ilmenite-type MgGeO3 (R-3, rhombohedral), +0.5% axial strain in the [0001] direction / DD-r²SCANH / calculated bandgap: 7.53 eV [expt.: unstrained MgGeO3 (Pbca): optical gap = 5.68 eV (polycrystal, 295 K, diffuse reflectance)]
Sc2Si4O11 (P-1), -0.8% uniaxial strain along [100] / G0W0+BSE / electron–hole binding energy of the lowest direct excitonic state: 1.711 eV / energy of the first bright exciton: 6.316 eV / BSE refractive index at 589 nm: 1.621
In5N2As2Sb (R3m, rhombohedral) / r²SCAN / atomic volume: 24.1 Å³ per atom
Mg4HgS4Te (Cm) / r²SCAN / electron band mass: 0.25 m_e
In6Al3GaP10 (Pm, monoclinic) / HSE06 / calculated Eg^dir: 1.897 eV / hole conductivity effective mass (directional harmonic mean): 0.260 m_e
Co3Cu (P-6m2, hexagonal) / r²SCAN (remark: doubtful: it includes the strain energy of another functional's geometry) / E_form: 0.08 eV atom⁻¹
Ag2CoI4 (P-42m), spins parallel / sX-LDA / net magnetization: 0.43 μB/atom
Fe3Si (Fm-3m) / r²SCAN+rVV10 / net magnetization: 1.64 μB/atom [expt.: saturation moment per atom = 1.27 μB (D0_3, 6.5 K, bulk, prepared at 800 C)]
La4AsSe7 (P-4m2, tetragonal) / PBEsol / density ρ: 6.644 g/cm3 / average nearest-neighbor distance ⟨dNN⟩: 2.986 Å / unit-cell parameter a: 4.128 Å / unit-cell edge length c: 17.35 Å / average Se-site bond length (first coordination sphere): 3.038 Å
Ba3Mn2S6 (I4/mmm), no spin / PBEsol / density of states N(E) averaged over approximately EF ± 0.4 eV: 1.131 states/eV per atom
Ba4MgZn3Ge4 (Imm2, orthorhombic) / PBEsol / unit-cell parameter a: 4.456 Å / lattice constant b: 19.09 Å / unit-cell edge length c: 7.751 Å / density ρ: 5.342 g/cm3 / average nearest-neighbor distance ⟨dNN⟩: 2.854 Å
C10H10AuN2Se8 (P-1, triclinic) / PET-OMAD-S+D3(BJ) (machine-learned potential) (remark: without LO-TO splitting) / highest-frequency Γ mode without LO–TO splitting: 3038 cm^-1
YAuOS (Cmme) / B3LYP / calculated Eg^dir: 1.676 eV
Ag2YGaGeO6 (C2, monoclinic) / MACE-MPA-0 (machine-learned potential) / G_VRH: 31.37 GPa / Young's modulus (Voigt–Reuss–Hill average): 84.29 GPa / Poisson's ratio (Voigt–Reuss–Hill average): 0.344 / longitudinal wave velocity of the polycrystalline aggregate: 4.882 km s⁻¹ / polycrystalline shear wave velocity: 2.383 km s⁻¹ / Debye temperature from elastic constants: 324.3 K
W3Al (P4/mmm) / r²SCAN-L / E_form: 0.11 eV atom⁻¹
Y2NiAl4Ge2 (I4/mmm) / PBEsol / atomic volume: 18.0 Å³ per atom
TlPbSbBr6 (P312, trigonal) / r²SCAN (remark: doubtful) / electron band mass: 0.60 m_e
ordered Sb4Se0.5S2.5 (C2/m, monoclinic) / MACE-MPA-0 (machine-learned potential) (remark: doubtful: it includes the strain energy of another functional's geometry) / E_form: -0.13 eV atom⁻¹
NaMnAsO4 (I-4) / HSE06 / electron band mass: 0.45 m_e
Li3UO4 (I4/mmm) / PBEsol+U / largest single-site spin moment (m_max): 1.129 μB
MnCo2Ga3 (P4/mmm, tetragonal), under 8 GPa pressure / rSCAN / net magnetization: 0.40 μB/atom
CuAgIrBr6 (R3, rhombohedral), (0001) biaxial strain, ε = +1.2% / LDA (remark: doubtful: the smearing may have much effect on the result) / net magnetization: 0.06 μB/atom
CuAsN2 (P1, triclinic) / PBEsol+DMFT / largest long-lived d-shell local moment in the paramagnetic state: 0.028 μB / maximum equal-time d-shell moment: 0.437 μB / quasiparticle mass enhancement: 1.006
CsKO8BrCl (R3m, rhombohedral) / HSE06 / calculated Eg^dir: 5.857 eV / median optical transition energy: 13.99 eV